Calculated properties

WMnC₂ (space group Amm2, #38) was studied in PET-OMat-S (machine-learned potential), where its cell volume per atom equals 9.3 A^3/atom.
Os₂LuSi₂ (space group I4/mmm, #139) was studied in PET-OMat-S (machine-learned potential), where its cell volume per atom equals 16.5 A^3/atom.
Cd₅MgSe₃Te₃ (space group P3m1, #156) was studied in PET-OMat-S (machine-learned potential), where its cell volume per atom equals 32.6 A^3/atom.
Within PBEsol, Ta₃As₅ (space group Pmmm, #47) (at 4 GPa) is found to have a cell volume per atom of 16.5 A^3/atom.
Within PET-OMat-S (machine-learned potential), ordered Mg₀.₇₅Zn₀.₂₅O (space group P4/mmm, #123) (at 10 GPa) is found to have a cell volume per atom of 9.3 A^3/atom.
rutile hafnium(IV) oxide (+1.6% biaxial strain in the (001) plane) was studied in LDA, where its cell volume per atom equals 12.4 A^3/atom. Experimentally, unstrained HfO2 (P21/c) has a volume of 11.53 Å³/atom (diffraction).
ordered Ta₀.₅Nb₀.₅N (space group C2/m, #12) (-1.6% uniaxial strain along [100]) was studied in PBE, where its cell volume per atom equals 10.8 A^3/atom.
Within PBEsol, FeSb₂S₄ (space group Pnma, #62) (at 6 GPa) (remark: doubtful) is found to have a cell volume per atom of 17.5 A^3/atom. Measurements on FeSb2S4 (Pnma) at ambient pressure find a volume of 21.77 Å³/atom (diffraction).
Sr5Mn2BiO10 (space group I4/mmm) was studied in PBE+U, where its cell volume per atom equals 14.6 A^3/atom.
ordered Ta₀.₇₅Nb₀.₂₅NO (space group Cm, #8) was studied in PBE, where its cell volume per atom equals 13.7 A^3/atom.
Within GFN1-xTB (tight binding), ordered Ga₀.₅Al₀.₅P (space group P4̄m2, #115) (-2.4% biaxial strain in the (100) plane) is found to have a cell volume per atom of 21.2 A^3/atom.
cubic niobium(III) nitride was studied in PBEsol, where its cell volume per atom equals 10.5 A^3/atom. Experiment gives NbN (Fm-3m) a volume of 10.47 Å³/atom (diffraction).